crystal; space group; system; functional; result; measured
CdGeBi2; I-42d, no. 122; fixed CdPbBi2 cell; PET-OMAD-S (machine-learned potential); lowest optical phonon at the zone centre (negative if imaginary) 27.41 cm⁻¹; -
HInO2; R3m; -; HSE06; calculated smallest direct gap 3.928 eV; HInO2 (Pmn21): optical gap 3.7 eV (at an unstated temperature, by diffuse reflectance, on a powder)
LiHfPtIn; F-43m, no. 216; -; r²SCAN; "density 12.19 g/cm³; mean distance to the nearest neighbour 2.798 Å; lattice constant a 6.462 Å; mean distance from the In site to its 8 nearest neighbours 2.798 Å"; -
hafnium silicate (HfSiO4); I4_1md, no. 109; -; PBEsol; highest zone-centre vibration of the computed cell 893.1 cm⁻¹; -